Computed values

When GaInNAs in R3m is calculated with GGA-PBE, the cell parameter a is 3.810 Å and the cell parameter along the c axis is 18.75 Å.

When NbRbO₃ in P4mm is calculated with GGA-PBE, the cell parameter a is 3.845 Å and the cell parameter along the c axis is 5.747 Å.

We ran PBE+D3(BJ) on Sb substituting for Te in trigonal Te in P3121 (1 in 27) (remark: doubtful: the k-mesh, or the interpolation on it, may be too coarse) and found that its cell parameter a is 4.424 Å, its cell parameter along the c axis is 5.819 Å, its ⟨d_NN⟩ (dopant site, 2-fold coordination) is 2.908 Å and its change in average atomic volume is -0.809 %.

We ran GGA-PBEsol on GaAl2N3 in P3m1 and found that its cell parameter a is 3.136 Å and its cell parameter along the c axis is 15.17 Å.

When ordered BiSbS₁.₅Te₁.₅ in Cm is calculated with PBE+D3(BJ), the cell parameter a is 15.09 Å, the b is 4.068 Å and the cell parameter along the c axis is 9.121 Å.

We ran r²SCAN+rVV10 on Fe substituting for Pt in VPtS4 in P-3m1 (1 in 4) and found that its cell parameter a is 3.401 Å, its cell parameter along the c axis is 10.85 Å, its ⟨d_NN⟩ (dopant site, 6-fold coordination) is 2.281 Å and its change in average atomic volume is -1.884 %.

Measurements on Ti2O (P-3m1) find a = 2.96 Å (anti-CdI2 type, 298 K) and a density of 5 g/cm³ (hexagonal, X-ray density). When anti-CdI2-type Ti₂O is calculated with GGA-PBE, the cell parameter a is 2.980 Å, the cell parameter along the c axis is 4.808 Å, the calculated density is 5.019 g cm⁻³, the mean nearest-neighbour distance is 2.145 Å and the closest atom–atom distance is 2.145 Å.

When Ni₂LaNaO₄ in Amm2 is calculated with GGA-PBE, the cell parameter a is 3.752 Å, the b is 3.636 Å, the cell parameter along the c axis is 15.78 Å, the calculated density is 5.296 g cm⁻³, the mean nearest-neighbour distance is 1.975 Å and the closest atom–atom distance is 1.838 Å.

When AlSc₂Y₂N₅ in R3m is calculated with GGA-PBEsol, the cell parameter a is 3.231 Å and the cell parameter along the c axis is 39.29 Å.

We ran GGA-PBEsol on tantalum substituting for vanadium in CoVSb in F-43m (1 out of 8) and found that its cell parameter a is 5.772 Å, its ⟨d_NN⟩ (dopant site, 4-fold coordination) is 2.470 Å and its change in average atomic volume is 1.335 %.

We ran GGA-PBEsol on Zn substituting for Na in Na2SiO3 in Cmc21 (8.33% Zn) and found that its cell parameter a is 10.49 Å, its b is 6.105 Å, its cell parameter along the c axis is 4.853 Å, its ⟨d_NN⟩ (dopant site, 5-fold coordination) is 2.376 Å and its change in average atomic volume is 0.224 %.

When manganese substituting for ruthenium (next to 1 Ge, 6 Ru and 6 Si) in ordered RuGe₀.₂₅Si₀.₇₅ in R3 (12.5% Mn doping) is calculated with GGA-PBE (remark: doubtful: the cells may be in different spin or electronic states, so their differences needn't come from the stated change), the cell parameter a is 6.709 Å, the cell parameter along the c axis is 8.361 Å, the ⟨d_NN⟩ (dopant site, 13-fold coordination) is 2.703 Å and the change in average atomic volume is -0.395 %.

When zirconium substituting for hafnium (site 1 of 3) in NbHf₅C₂N₄ in P-3m1 (6.67% Zr doping) is calculated with GGA-PBEsol, the cell parameter a is 3.190 Å, the cell parameter along the c axis is 15.58 Å, the ⟨d_NN⟩ (dopant site, 6-fold coordination) is 2.289 Å and the change in average atomic volume is 0.203 %.

When Y substituting for Hf in HfWO4 in P4/mmm (1 in 4) is calculated with GGA-PBEsol, the cell parameter a is 3.551 Å, the cell parameter along the c axis is 4.905 Å, the ⟨d_NN⟩ (dopant site, 8-fold coordination) is 2.287 Å and the change in average atomic volume is 1.548 %.

We ran GGA-PBE on lead substituting for scandium in InZnScO₄ in R3m (1 out of 4) and found that its cell parameter a is 3.490 Å, its cell parameter along the c axis is 26.93 Å, its ⟨d_NN⟩ (dopant site, 5-fold coordination) is 2.215 Å and its change in average atomic volume is 3.390 %.

When gallium substituting for zinc (site 1 of 3) in ordered Mg₀.₂₅Zn₀.₇₅O in Cm (-2.4% (11-20) epitaxial strain, dopant fraction 1/12) is calculated with GGA-PBEsol, the cell parameter a is 5.488 Å, the b is 3.355 Å, the cell parameter along the c axis is 10.10 Å, the ⟨d_NN⟩ (dopant site, 4-fold coordination) is 1.882 Å and the change in average atomic volume is 0.527 %.

When Mg substituting for Ti in TiCo in Pm-3m (1 in 16) is calculated with GGA-PBEsol, the cell parameter a is 2.937 Å, the ⟨d_NN⟩ (dopant site, 8-fold coordination) is 2.622 Å and the change in average atomic volume is 0.130 %.

We ran GGA-PBEsol on GeSi₂ in Cm and found that its cell parameter a is 20.26 Å, its b is 3.902 Å and its cell parameter along the c axis is 6.757 Å.

We ran GGA-PBEsol on In3GaN4 in Cm and found that its cell parameter a is 12.67 Å, its b is 3.442 Å, its cell parameter along the c axis is 5.980 Å, its calculated density is 6.776 g cm⁻³, its mean nearest-neighbour distance is 2.049 Å and its β (conventional cell) is 117.9 °.

When MoTaS₄ in Pmmn is calculated with PBE+D3(BJ), the cell parameter a is 3.234 Å, the b is 11.94 Å, the cell parameter along the c axis is 5.606 Å, the calculated density is 6.214 g cm⁻³, the mean nearest-neighbour distance is 2.420 Å and the average interlayer distance d is 5.972 Å.

When La substituting for Ta in a sheet of TaWS4 (1 in 6) is calculated with GGA-PBEsol, the cell parameter a is 3.290 Å, the b is 5.715 Å, the thickness between the outermost atoms is 3.176 Å, the ⟨d_NN⟩ (dopant site, 6-fold coordination) is 2.764 Å and the relative variation of the area per atom is 3.664 %.

When phosphorus substituting for oxygen in pyrite-type IrO₂ (12.5% P doping) is calculated with r²SCAN, the cell parameter a is 5.030 Å and the change in average atomic volume is 7.536 %.

We ran r²SCAN on oxygen substituting for carbon (next to 2 Hf and 4 Zr) in ordered Hf₀.₅Zr₀.₅C in P4/mmm (12.5% O doping) and found that its cell parameter a is 3.292 Å, its cell parameter along the c axis is 4.663 Å, its ⟨d_NN⟩ (dopant site, 6-fold coordination) is 2.365 Å and its change in average atomic volume is -0.972 %.

When germanium substituting for silicon (next to 1 Mo, 5 Si and 4 W) in ordered W₀.₅Mo₀.₅Si₂ in Cmme (4.17% Ge doping) is calculated with GGA-PBEsol, the cell parameter a is 4.529 Å, the b is 7.835 Å, the cell parameter along the c axis is 9.061 Å, the ⟨d_NN⟩ (dopant site, 10-fold coordination) is 2.638 Å and the change in average atomic volume is 0.462 %.

When YPd3N2I2 in Cc is calculated with GGA-PBE, the cell parameter a is 11.10 Å, the b is 11.54 Å and the cell parameter along the c axis is 5.922 Å.

When zirconium substituting for yttrium in InSc₂YN₄ in I-4m2 (1 out of 4) is calculated with GGA-PBEsol, the cell parameter a is 4.602 Å, the cell parameter along the c axis is 9.217 Å, the ⟨d_NN⟩ (dopant site, 6-fold coordination) is 2.248 Å and the change in average atomic volume is -1.394 %.

When As substituting for C (site 3 of 5) in TaSi4C5 in P3m1 (1 in 20) is calculated with r²SCAN, the cell parameter a is 3.154 Å, the cell parameter along the c axis is 13.32 Å, the ⟨d_NN⟩ (dopant site, 4-fold coordination) is 2.300 Å and the change in average atomic volume is 2.937 %.

In the lab, Ca3GeO (Imma) shows a = 6.69, b = 9.45, c = 6.69 Å (powder X-ray diffraction, on the paper's own axes). We ran r²SCAN on Ca3GeO in Imma and found that its cell parameter a is 6.646 Å, its b is 9.405 Å and its cell parameter along the c axis is 6.673 Å.

When InSc₅N₆ in C2/m is calculated with GGA-PBE, the cell parameter a is 16.65 Å, the b is 3.219 Å, the cell parameter along the c axis is 5.565 Å, the calculated density is 4.997 g cm⁻³, the mean nearest-neighbour distance is 2.240 Å and the β (conventional cell) is 109.3 °.

We ran GGA-PBE on P substituting for C (next to 3 C and 1 Si) in SiC7 in P-43m (1 in 28) and found that its cell parameter a is 3.863 Å, its ⟨d_NN⟩ (dopant site, 4-fold coordination) is 1.867 Å and its change in average atomic volume is 4.249 %.

When gallium substituting for silicon in GeSiN₂O in P2₁ (1 out of 6) is calculated with GGA-PBEsol, the cell parameter a is 5.412 Å, the b is 5.036 Å, the cell parameter along the c axis is 5.438 Å, the ⟨d_NN⟩ (dopant site, 4-fold coordination) is 1.873 Å and the change in average atomic volume is 2.475 %.

We ran PBE+D3(BJ) on P substituting for S (next to 3 W) in WVS4 in P-6m2 (6.25% P) and found that its cell parameter a is 3.156 Å, its cell parameter along the c axis is 11.67 Å, its ⟨d_NN⟩ (dopant site, 3-fold coordination) is 2.422 Å and its change in average atomic volume is -0.923 %.